Task: estimate the HSE06@PBE result for cubic F2Sr (under biaxial strain of -3.6% in the (001) plane).
Answer: calculated band gap 9.1 eV

Task: estimate the DFT-PBEsol result for Mg3STe2 in I-4m2 (remark: without LO-TO splitting).
Answer: highest zone-center phonon frequency 312 cm-1

Q: What does DFT-PBEsol give for ordered Mg0.5Cd0.5S in P3m1?
A: The density is 3.523 g/cm³, the mean distance to the nearest neighbour is 2.469 Å, the lattice constant a is 4.076 Å, the lattice constant c is 6.578 Å and the mean distance from the S site to its 4 nearest neighbours is 2.487 Å.

Q: What does GW (G₀W₀@LDA) give for zincblende BeTe (at 2 gigapascals)?
A: The calculated smallest direct gap is 4.630 eV.
When BeTe (F-43m) at ambient pressure is measured, the smallest direct gap is 4.1 eV (298 K).

Q: What does DFT-PBEsol give for Ge3HfO8 in Immm?
A: The bulk modulus is 223 GPa.

Task: estimate the GFN1-xTB (tight binding) result for ordered Ge0.25Si0.75 in Fmm2 (uniaxial strain ε = +1% along [100]).
Answer: energy relative to the unstrained cell 0.839 meV/atom and uniaxial stress, positive in tension 1.125 GPa

Task: estimate the RPBE result for ordered Al0.25In0.75P in P-43m.
Answer: calculated band gap 1.4 eV
When Al0.25In0.75P (alloy, P63mc) is measured, the band gap is 2.05 eV (nanostructure, 300 K, cathodoluminescence).

Task: estimate the DFT-PBEsol result for L10 AuCu ((001) biaxial strain, ε_∥ = +1.5%, ε_⊥ = 0).
Answer: density of states within about 0.2 eV of the Fermi level 0.315 states/eV per atom, mean Fermi velocity 11.00 10⁵ m/s, Drude plasma energy (mean over directions) 8.438 eV, Drude plasma energy (in the basal plane) 8.527 eV, Drude plasma energy (along c) 8.257 eV and resistivity times mean free path, ρλ (mean over directions) 7.985 10⁻¹⁶ Ω m²

Task: estimate the DFT-PBEsol result for wurtzite AlN in P63mc (uniaxial strain ε = -3% along [1-100]).
Answer: volume 10 Å³/atom
In experiments on unstrained AlN (P63mc), the volume is 10.43 Å³/atom (diffraction).

Q: What does MACE-MPA-0 (machine-learned potential) give for intermetallic RuMo in R-3m?
A: The lowest optical phonon at the zone centre (negative if imaginary) is 19.24 cm⁻¹.

Q: What does DFT-PBEsol give for zinc-blende GaP in F-43m (+0.75% biaxial strain in the (001) plane)?
A: The Poisson's ratio (Hill average) is 0.236, the longitudinal speed of sound in a polycrystal is 6.059 km/s, the transverse speed of sound in a polycrystal is 3.562 km/s and the elastic Debye temperature is 431.0 K.
Measurements on unstrained GaP (F-43m) find a Poisson's ratio of 0.31 (single crystal), a longitudinal speed of sound of 6.32 km/s (298 K) and a transverse speed of sound of 3.75 km/s. Measurements on unstrained GaP (sphalerite, F-43m) find a Debye temperature of 446 K.

Task: estimate the DFT-PBEsol result for hexagonal La2O3 in P-3m1.
Answer: volume 16 Å³/atom
Measurements on La2O3 (Ia-3) find a volume of 18.62 Å³/atom (diffraction).

Q: What does PBEsol+D3 give for KF in Fm-3m?
A: The calculated smallest direct gap is 6.263 eV.
In experiments on it, the band gap is 10.9 eV.

Q: What does PBE+D3(BJ) give for GaAlO3 in R3m (+0.5% biaxial strain in the (0001) plane)?
A: The lattice constant a is 3.034 Å, the lattice constant c is 19.50 Å, the density is 4.636 g/cm³, the mean distance to the nearest neighbour is 1.864 Å, the shortest distance from Ga to its first shell of neighbours is 1.838 Å and the longest distance from Ga to its first shell of neighbours is 1.846 Å.

Task: estimate the DFT (LDA) result for AlBN2 in P-4m2 (under biaxial strain of +1.5% in the (001) plane).
Answer: volume 8 Å³/atom

Task: estimate the PET-OMat-S (machine-learned potential) result for hcp Ag in P63/mmc (at 4.5 GPa).
Answer: lowest optical phonon at the zone centre (negative if imaginary) 72.06 cm⁻¹

Task: estimate the DFT-r2SCAN result for MgAl2Se4 in Fd-3m.
Answer: hole mass (harmonic mean over directions) 0.643 m_e

Task: estimate the DFT-PBEsol result for rocksalt SSc in Fm-3m.
Answer: density of states within about 0.2 eV of the Fermi level 0.504 states/eV per atom, mean Fermi velocity 7.556 10⁵ m/s, Drude plasma energy (mean over directions) 6.806 eV and resistivity times mean free path, ρλ (mean over directions) 8.412 10⁻¹⁶ Ω m²

Q: What does DFT-PBEsol give for TaVAl6 in Cmmm?
A: The formation energy is -0.3 eV/atom.

Task: estimate the DFT-PBE result for ordered Sc0.5In0.5N in P4/mmm (remark: doubtful).
Answer: hole mass (harmonic mean over directions) 0.527 m_e

Task: estimate the SevenNet-0 (machine-learned potential) result for intermetallic Ga2Cu in P-3m1.
Answer: volume 15 Å³/atom
In the lab, Ga2Cu (P4/mmm) shows a volume of 15.59 Å³/atom (diffraction).

Q: What does DFT-PBEsol give for KLaS2 (potassium lanthanum sulfide) in R-3m?
A: The volume is 28 Å³/atom.
Experiment gives KLaS2 (R-3m) a volume of 28.79 Å³/atom (300 K, diffraction).

Q: What does DFT-PBEsol give for ZnO in F-43m (+1.2% uniaxial strain along [110])?
A: The calculated band gap is 0.6 eV.
When unstrained ZnO (zinc blende, F-43m) is measured, the band gap is 3.27 eV.

Q: What does TPSS give for wurtzite GeC in P63mc (at 3 GPa)?
A: The mean electron effective mass is 0.33 m_e.

Task: estimate the DFT-r2SCAN result for TiH2 (titanium hydride) in P42/mnm.
Answer: density 3.382 g/cm³, mean distance to the nearest neighbour 1.815 Å, lattice constant a 4.020 Å, lattice constant c 3.031 Å and shortest distance from Ti to another atom 1.815 Å
As measured, TiH2 (phase not stated) has a density of 3.91 g/cm³ (293 K).

Q: What does DFT-r2SCAN give for body-centered cubic Nb (remark: doubtful)?
A: The density of states within about 0.4 eV of the Fermi level is 1.364 states/eV per atom.

Q: What does DFT-PBEsol give for ordered Sc0.5Al0.5N in P-4m2 (under biaxial strain of +0.75% in the (100) plane) (remark: without LO-TO splitting)?
A: The highest zone-center phonon frequency is 648 cm-1.

Task: estimate the PBE+U result for tetragonal PbTiO3 in P4mm (-2.4% biaxial strain in the (001) plane, other dimensions held).
Answer: calculated band gap 2.0 eV

Task: estimate the vdW-DF-cx result for rutile O2Sn in P42/mnm (at 6 gigapascals).
Answer: volume 12 Å³/atom
Experiment gives O2Sn (P42/mnm) at ambient pressure a volume of 11.92 Å³/atom (diffraction).

Task: estimate the DFT (LDA) result for K3Na5S4 in P-43m.
Answer: calculated band gap 2.4 eV

Q: What does HSE06@PBE give for Na2HgO2 in I4/mmm?
A: The calculated band gap is 3.1 eV.

Q: What does DFT (LDA) give for TaTi2C3 in P-3m1?
A: The density of states within about 0.2 eV of the Fermi level is 0.261 states/eV per atom.